Cu2AgSn (space group Fm-3m, No. 225) | WC | mean density of states in a window of roughly ±0.2 eV centred on E_F 0.221 states/eV per atom | average v_F 11.99 10⁵ m/s
BaPtSb (space group P-6m2, No. 187) | WC | mean density of states in a window of roughly ±0.2 eV centred on E_F 0.675 states/eV per atom
cubic TbH2, ε_biax = -2.25% in the (111) plane | LDA (VWN) (remark: not the ground state; doubtful: the cells may differ in a second way, such as a distortion that only some of them made, so their differences needn't come from the stated change) | mean density of states in a window of roughly ±0.2 eV centred on E_F 3.720 states/eV per atom
NbSe2 (space group P6_3/mmc, No. 194), P = 3 GPa | LDA | mean density of states in a window of roughly ±0.2 eV centred on E_F 0.800 states/eV per atom
TaOsAgZn (space group P4mm), at 8 GPa | WC | mean density of states in a window of roughly ±0.2 eV centred on E_F 0.513 states/eV per atom | average v_F 3.949 10⁵ m/s
CoPdBiAs (space group Pmm2) | WC | mean density of states in a window of roughly ±0.2 eV centred on E_F 0.757 states/eV per atom
TlSrHg2 (space group Fm-3m, No. 225) | PBEsol | mean density of states in a window of roughly ±0.2 eV centred on E_F 0.505 states/eV per atom | average v_F 8.796 10⁵ m/s
Pt3CoGeSi3 (space group Pm, No. 6), ε_biax = -1% in the (001) plane | rev-vdW-DF2 | mean density of states in a window of roughly ±0.2 eV centred on E_F 0.291 states/eV per atom
TiCo2Al (space group P4/mmm, No. 123), ε_biax = +1% in the (110) plane | PBE | mean density of states in a window of roughly ±0.2 eV centred on E_F 0.537 states/eV per atom | average v_F 2.971 10⁵ m/s | spin polarisation of the electronic states near the Fermi level 48.11 % | largest local magnetic moment (spin contribution) 0.562 Bohr magnetons | energy relative to the unstrained structure 2.092 meV atom⁻¹ | avg. in-plane stress (+ = tension) 2.930 GPa; vs lab value: unstrained TiCo2Al (Fm-3m): ordered moment = 0.35 μB (for Co)
Ca2Zr2Se3Te3 (space group Amm2, No. 38), at the lattice parameters of Pb2Zr2Se3Te3 | LDA | mean density of states in a window of roughly ±0.2 eV centred on E_F 0.244 states/eV per atom
Cu2MnSnTe4 (space group I-42m) | optB86b-vdW | mean density of states in a window of roughly ±0.2 eV centred on E_F 0.287 states/eV per atom | spin polarisation of the electronic states near the Fermi level 0.24 % | largest local magnetic moment (spin contribution) 3.892 Bohr magnetons
C3Si5 (space group P3m1) | PBEsol | mean density of states in a window of roughly ±0.2 eV centred on E_F 0.247 states/eV per atom
SmCo2Ge2 (space group I4/mmm), -2.4% biaxial strain in the (001) plane | r²SCAN (remark: doubtful: the cells may be in different spin or electronic states, so their differences needn't come from the stated change) | mean density of states in a window of roughly ±0.2 eV centred on E_F 1.153 states/eV per atom | spin polarisation of the electronic states near the Fermi level 65.53 % | largest local magnetic moment (spin contribution) 5.297 Bohr magnetons
WMoO5 (space group I4mm, No. 107), P = 5 GPa | r²SCAN | mean density of states in a window of roughly ±0.2 eV centred on E_F 0.366 states/eV per atom
PbSi4C4Sn (space group P3m1, No. 156), +2.4% (0001) biaxial strain, out-of-plane dimension fixed | LDA | mean density of states in a window of roughly ±0.2 eV centred on E_F 0.180 states/eV per atom | energy relative to the unstrained structure 18.42 meV atom⁻¹ | avg. in-plane stress (+ = tension) 8.221 GPa
CoCuAl2 (space group P4/mmm), -3% uniaxial strain along [001] | PBE | mean density of states in a window of roughly ±0.2 eV centred on E_F 0.366 states/eV per atom | average v_F 5.940 10⁵ m/s | spin polarisation of the electronic states near the Fermi level -1.71 % | largest local magnetic moment (spin contribution) 0.536 Bohr magnetons | energy relative to the unstrained structure 2.596 meV atom⁻¹ | uniaxial stress (+ tensile, − compressive) -2.051 GPa
HfTaNbC3 (space group P3m1), -3% uniaxial strain along [0001] | PBE | mean density of states in a window of roughly ±0.2 eV centred on E_F 0.264 states/eV per atom | energy relative to the unstrained structure 15.43 meV atom⁻¹ | uniaxial stress (+ tensile, − compressive) -13.65 GPa
TiHf2C2N (space group I4mm, No. 107), [110] axis strained by -4.5%, remaining dimensions unchanged | PBE | mean density of states in a window of roughly ±0.2 eV centred on E_F 0.227 states/eV per atom
B2 CoFe, +2.4% [001] uniaxial strain | PBE | mean density of states in a window of roughly ±0.2 eV centred on E_F 0.681 states/eV per atom | average v_F 3.980 10⁵ m/s | spin polarisation of the electronic states near the Fermi level -53.89 % | largest local magnetic moment (spin contribution) 2.805 Bohr magnetons | energy relative to the unstrained structure 3.543 meV atom⁻¹ | uniaxial stress (+ tensile, − compressive) 3.897 GPa; vs lab value: unstrained CoFe (CuZn type, Pm-3m): ordered moment = 3 μB (for Fe, ordered state)
gamma''-NbNi3 | PBE | mean density of states in a window of roughly ±0.2 eV centred on E_F 0.417 states/eV per atom | average v_F 4.032 10⁵ m/s
Sr2PtO2S2 (space group Imm2, No. 44) | r2SCAN+rVV10 (remark: doubtful) | mean density of states in a window of roughly ±0.2 eV centred on E_F 0.086 states/eV per atom
BaSrNb2O6 (space group Fm-3m, No. 225) | PBE | mean density of states in a window of roughly ±0.2 eV centred on E_F 0.253 states/eV per atom
TaMoN (space group P4/nmm, No. 129), +1.6% [100] uniaxial strain | PBE | mean density of states in a window of roughly ±0.2 eV centred on E_F 0.268 states/eV per atom | energy relative to the unstrained structure 4.165 meV atom⁻¹ | uniaxial stress (+ tensile, − compressive) 6.689 GPa
BaSrHgAs2 (space group P3m1) | PBE (remark: doubtful) | mean density of states in a window of roughly ±0.2 eV centred on E_F 0.095 states/eV per atom
A15 Nb3Al (space group Pm-3n), +1% biaxial strain in the (110) plane | AM05 | mean density of states in a window of roughly ±0.2 eV centred on E_F 1.374 states/eV per atom | avg. in-plane stress (+ = tension) 0.883 GPa
NbSi4C3Ge2 (space group P3m1, No. 156), P = 12 GPa | WC | mean density of states in a window of roughly ±0.2 eV centred on E_F 0.344 states/eV per atom
CoAl4 (space group R-3m, No. 166) | PBE | mean density of states in a window of roughly ±0.2 eV centred on E_F 0.491 states/eV per atom | spin polarisation of the electronic states near the Fermi level -19.25 % | largest local magnetic moment (spin contribution) 0.624 Bohr magnetons | intraband plasma frequency ω_p (isotropic average) 7.147 eV | ω_p (basal plane) 7.005 eV | unscreened plasma frequency along c 7.424 eV
Ba2TiNbS6 (space group P-3m1, No. 164), -0.8% [1-100] uniaxial strain | PBE (remark: doubtful) | mean density of states in a window of roughly ±0.2 eV centred on E_F 0.108 states/eV per atom
AgCuAu (space group I4mm, No. 107), P = 16 GPa | r²SCAN | mean density of states in a window of roughly ±0.2 eV centred on E_F 0.266 states/eV per atom | average v_F 11.40 10⁵ m/s
B2 MgSc, [110] axis strained by +2%, remaining dimensions unchanged | r²SCAN | mean density of states in a window of roughly ±0.2 eV centred on E_F 1.081 states/eV per atom | average v_F 3.576 10⁵ m/s | energy relative to the unstrained structure 3.224 meV atom⁻¹ | uniaxial stress (+ tensile, − compressive) 2.197 GPa
AlHg (space group P-6m2, No. 187) | PBE | mean density of states in a window of roughly ±0.2 eV centred on E_F 0.414 states/eV per atom | average v_F 12.85 10⁵ m/s
CrTaC2 (space group R-3m) | PBE | mean density of states in a window of roughly ±0.2 eV centred on E_F 0.467 states/eV per atom | average v_F 3.948 10⁵ m/s | spin polarisation of the electronic states near the Fermi level 30.58 % | largest local magnetic moment (spin contribution) 1.926 Bohr magnetons